BaPtO3 [No. 186] / PBEsol / formation energy per atom: -1.65 eV per atom
CaYRh4Ge4 [No. 123], Sc(Y), 1 of 4 replaced / r2SCAN / ΔE_sub: 0.78 eV
TaCo2Al [Fm-3m] / LDA / electronic density of states near the Fermi level (within about 0.4 eV): 0.819 states/eV per atom / highest spin magnetic moment among all atomic sites: 0.633 Bohr magnetons [expt.: ordered moment 0.75 μB (for Co)]
Ca2Fe3RuSi2P2 [No. 5] / mBEEF (remark: doubtful: it includes the strain energy of another functional's geometry) / formation energy per atom: -0.57 eV per atom
Cs2P3 [No. 69] / vdW-DF3-opt1 / average volume per atom: 34.1 Å³/atom [expt.: volume 35.29 Å³/atom (diffraction)]
Bi4S2SeTe3 [Imm2] / MACE-MPA-0 (machine-learned potential) / formation energy per atom: -0.09 eV per atom
BaBi2F12 [No. 2], neutral V(F) (site 3 of 6), 30-atom cell, chemical potentials of the pure elements / HSE06+D3(BJ) (remark: doubtful: it includes the strain energy of another functional's geometry) / formation energy: 2.01 eV
CuZrP2 [No. 129], Co(Cu), 1 of 8 replaced / PBEsol+DMFT / maximum long-time d-shell magnetic moment in the paramagnetic phase: 0.112 Bohr magnetons / highest instantaneous on-site magnetic moment of the d electrons: 1.331 Bohr magnetons
Zr5RuSb3 [P63/mcm], Si substituting for Sb, 1 in 12 / HSE06 / electronic density of states near the Fermi level (within about 0.4 eV): 0.510 states/eV per atom
AlB2-type YB2 [P6/mmm], Pd substituting for Y, 1 in 18 / PET-MAD-S 1.6 (machine-learned potential) / ΔE_sub: 2.42 eV
SrLaCu2Sb2(11-20) surface [No. 164], t_film = 4.4 Å / PBEsol / electronic density of states near the Fermi level (within about 0.2 eV): 0.689 states/eV per atom
PtAgBi2O6 [R3], neutral O vacancy (4-fold site), 30-atom cell / PBEsol / electronic density of states near the Fermi level (within about 0.4 eV): 0.342 states/eV per atom
RhPdNi2Ge2 [P4mm], neutral Rh vacancy, 24-atom cell / r²SCAN+rVV10 / electronic density of states near the Fermi level (within about 0.4 eV): 0.346 states/eV per atom
Rh2Ni3, film, in (0001) orientation,, approx. thickness: 10 Å, orientation: {111} (parent cubic basis) / HISS / computed band-gap energy: 0.00 eV
Pt2Cu3Al4 [No. 10], Pd(Cu) (next to 5 Al, 2 Cu and 3 Pt), 1 of 12 replaced / PBEsol / electronic density of states near the Fermi level (within about 0.4 eV): 0.341 states/eV per atom
AlB2-type NbB2 [P6/mmm], Al substituting for B, 12.5% Al / r2SCAN / lattice parameter a: 3.235 Å / lattice constant c: 3.345 Å / average distance from the dopant site to its 3 nearest neighbors: 2.027 Å / volumetric strain based on volume per atom: 9.444 %
AgAlO2 [No. 33], Ru(Ag), 1 of 8 replaced / RS-DDH (remark: doubtful: the moment doesn't fit the electron count, so bands are partly filled on this k-mesh) / computed maximum bandgap in the neighbourhood of the Fermi energy: 0.621 eV / computed occupied-unoccupied gap: 0.000 eV / total spin moment per cell: 3.25 Bohr magnetons / highest spin magnetic moment among all atomic sites: 2.440 Bohr magnetons [expt.: undoped AgAlO2 (orthorhombic β, Pna21): band gap 2.95 eV]
YMn2Si2 [No. 139], Mo(Mn), 1 of 10 replaced / PBEsol / electronic density of states near the Fermi level (within about 0.4 eV): 0.600 states/eV per atom / electron spin polarization in an energy window around E_F: -1.08 % / total spin moment per cell: 15.26 Bohr magnetons / highest spin magnetic moment among all atomic sites: 1.792 Bohr magnetons
ordered LaGa0.5Al3.5 [No. 99], Y(La) (next to 12 Al and 4 Ga), 1 of 8 replaced / r2SCAN / ΔE_sub: 0.63 eV
LiTiNO [No. 59], neutral Li(Ti), 32-atom cell, chemical potentials of the pure elements / r2SCAN (remark: doubtful: it includes the strain energy of another functional's geometry) / formation energy: 7.83 eV
Mg2Au [No. 62], neutral V(Mg) (site 2 of 2), 24-atom simulation cell / r2SCAN / electronic density of states near the Fermi level (within about 0.4 eV): 0.323 states/eV per atom
BaHfWN4(110) surface [No. 11], t_film = 7.9 Å / mTASK / electron affinity: 0.49 eV
MgLa2Rh3Ge4 [No. 115], neutral V(Rh) (5-fold site), 30-atom simulation cell / optB88-vdW / electronic density of states near the Fermi level (within about 0.4 eV): 0.607 states/eV per atom
La8Ge3Se5 [No. 166], neutral V(Se) (site 3 of 3), 32-atom simulation cell / r²SCAN+SOC / electronic density of states near the Fermi level (within about 0.4 eV): 0.395 states/eV per atom
Hf3ZrSi8 [Cm] / PET-OMAD-S (machine-learned potential) / average volume per atom: 16.0 Å³/atom
PdTeSe [No. 11], neutral V(Se), 48-atom cell, chemical potentials of the pure elements / PBEsol / formation energy: 1.19 eV
W2IrPt(110) surface [No. 123], t_film = 9.6 Å / HSE06 / computed band-gap energy: 0.00 eV
Ti3Pt2Ga [No. 123], neutral Ga(Pt), 24-atom cell, chemical potentials of the pure elements / r2SCAN / formation energy: 0.83 eV
Tl5Br4I [I4/mmm], (110) surface, 13.3 Å film / BEEF-vdW / valence band maximum below the vacuum level: 5.34 eV
Co3Si2Ge [No. 164] / PBEsol (remark: doubtful: the cell and its end members may not have kept one structure) / mixing enthalpy with respect to Pm-3m CoSi and Pm-3m CoGe: 25.92 meV/atom
Ni4Cu [C2/m] / PBEsol+DMFT / maximum long-time d-shell magnetic moment in the paramagnetic phase: 0.315 Bohr magnetons / highest instantaneous on-site magnetic moment of the d electrons: 1.032 Bohr magnetons / quasiparticle mass enhancement: 2.266
RuIrCo4(010) surface [No. 38], t_film = 5.2 Å / r2SCAN / electronic density of states near the Fermi level (within about 0.2 eV): 0.965 states/eV per atom / electron spin polarization in an energy window around E_F: -38.35 % / highest spin magnetic moment among all atomic sites: 2.098 Bohr magnetons